First-principles data

According to LDA, antiferrodistortive TiSrO3 (remark: doubtful: it includes the strain energy of another functional's geometry) has an E − E(P63/mmc) of -55.88 meV per atom.
At the RPBE level, osbornite (TiN) shows an electronic DOS in a window of about ±0.2 eV centered on the Fermi energy of 0.442 states/eV per atom and a mean carrier speed at the Fermi energy of 6.799 10⁵ m/s.
According to PBEsol, Sn2Si (space group P3m1) has a bulk elastic modulus of 48 GPa.
At the PBE level, Pb2Zr2P3Cl3 (space group P-6m2) shows a calculated bandgap energy of 0.00 eV.
According to PBE, Tm2Ni12P7 (space group P-6) has a unit-cell parameter a of 9.006 Å and a lattice parameter c of 3.663 Å. Measurements on Tm2Ni12P7 (P-6) find a = 9.058, c = 3.664 Å (single crystal, single-crystal X-ray diffraction).
At the PBEsol level, Sr2ZrSnO6 (space group Fm-3m) shows a unit-cell parameter a of 8.193 Å, a theoretical density of 5.811 g cm⁻³ and a mean nearest-neighbor separation of 2.212 Å.
At the PBEsol level, CuKH2O2 (space group C2) (at 5 GPa) shows an electron effective mass m* of 0.77 m₀.
According to MACE-MPA-0 (machine-learned potential), NiCo2Si6 (space group Cmmm) has an energy relative to the ordered I4/mmm structure of -5.009 meV per atom.
According to PBEsol, AlSc2PAs2 (space group P-6m2) has a cell volume per atom of 26.3 Å³ per atom.
At the GW (G0W0@PBE) level, InAuBr4 (space group C2/m) shows a calculated bandgap energy of 1.62 eV.
At the PBEsol level, NbTaLi2O6 (space group Fm-3m) shows a calculated bandgap energy of 1.94 eV.
At the RPBE level, Ni3Pt4Fe7 (space group Pm) shows a magnetic moment per atom of 1.62 μB per atom.
At the HSE06@PBE level, Cd4S2SeTe (space group Pm) shows a calculated bandgap energy of 1.06 eV.
At the HSE06@PBE level, AsPN2Cl4 (space group Cm) (+3% uniaxial strain along [010]) shows a calculated bandgap energy of 4.33 eV.
According to PBE, Pt2CuAl (space group P4/mmm) (+3.6% uniaxial strain along [001], other dimensions held) (remark: doubtful) has a mean carrier speed at the Fermi energy of 5.431 10⁵ m/s.
According to PBEsol, Zn2BiNbN4 (space group Pm) (-1.5% biaxial strain in the (010) plane) has a calculated bandgap energy of 0.79 eV.